First-principles data

| crystal | space group | case | measured | method | remark | result |
|---|---|---|---|---|---|---|
| Zn4Te2SSe | P1 | - | - | PBE+D4 | - | electron effective mass 0.11 m_e |
| BeO | P4_2/mnm | under biaxial strain of +2% in the (001) plane | unstrained BeO (bromellite, P63mc): highest zone-centre phonon = 1097 cm⁻¹ (Raman) | r2SCAN | without LO-TO splitting | top zone-centre optical mode 984 cm-1 |
| KBiO2 | R-3m | - | - | r2SCAN | - | formation energy from the elements -1.37 eV per atom |
| Ge2N2O | Cmc21 | +3% uniaxial strain along [010] | unstrained Ge2N2O (Cmc21): volume = 13.68 Å³/atom (diffraction) | PBEsol | - | mean atomic volume 14.3 Å^3/atom |
| InGa2P3 | P3m1 | +1.5% biaxial strain in (0001), no Poisson relaxation | - | PBEsol+D3(BJ) | - | electron effective mass 0.08 m_e |
| TiReSi | P-62m | +1% axial strain in the [0001] direction | - | r2SCAN | - | DOS within ~0.2 eV of E_F 0.227 states/eV per atom; strain energy per atom 1.243 meV per atom; uniaxial stress (+ tensile, − compressive) 2.781 GPa |
| Pb4Sn2Sb2O13 | Imm2 | - | - | PBEsol | - | calculated band gap 1.24 eV |
| HgAs2O6 | P-31m | under biaxial strain of +0.75% in the (0001) plane | - | PBEsol | - | calculated band gap 0.65 eV |
| Ba3Sn2 | P4_32_12 | -0.5% axial strain in the [001] direction | - | r2SCAN | - | average transverse strain 0.143 % |
| ZnSiN2 | R-3m | - | - | PBEsol | - | electron effective mass 0.43 m_e |
| cubic perovskite BaZrO3 | - | - | volume = 14.73 Å³/atom (diffraction) | PBE | - | mean atomic volume 15.3 Å^3/atom |
| ordered Ge0.5Si2.5N4 | I-4 | under biaxial strain of +3% in the (100) plane | - | PET-OMat-S (machine-learned potential) | - | strain energy per atom 20.27 meV per atom; average in-plane stress (tensile positive) 10.52 GPa |
| Pb3CdSn2Te6 | Cmmm | - | - | LDA | - | calculated band gap 0.00 eV |
| Cs2MnSe2 | Ibam | in the unit cell of Cs2MnTe2 | - | r2SCAN | - | mean nearest-neighbour distance 3.095 Å; mean Se-site bond distance (CN = 2) 2.639 Å |
| Pd3Ag3Sn2 | Pmm2 | under biaxial strain of -2.4% in the (100) plane | - | r2SCAN | - | mean atomic volume 16.9 Å^3/atom |
| Nd2O2Se | P-3m1 | under biaxial strain of +1% in the (0001) plane | unstrained Nd2O2Se (P-3m1): volume = 19.12 Å³/atom (diffraction) | PET-OMat-S (machine-learned potential) | - | mean atomic volume 20.0 Å^3/atom |